triclinic VHg2O3 [#2] | DD-r2SCANH with spin-orbit coupling | theoretical band-gap energy 1.12 eV
orthorhombic ordered LuI0.5Br2.5 [#22] | r2SCAN, at 300 K with vibrations | r2SCAN volume at 300 K including vibrational effects 48.81 Å³ per atom
orthorhombic GdFeO3 (gadolinium orthoferrite) [#62] | DFT-r2SCAN (remark: the magnetic order is undecided) | highest magnetic moment on any atom 6.85 μ_B | saturation magnetic polarisation J_s 0.00 T | energy by which FM order is favored over the best competing order -150 meV per magnetic atom [observed: saturation magnetisation = 0.00942 T (orthoferrite, weak net moment of canted antiferromagnet)]
stibiocolumbite (NbSbO4) | DFT-r2SCAN | average volume per atom 13.6 Å³ per atom [observed: volume = 13.47 Å³/atom (diffraction)]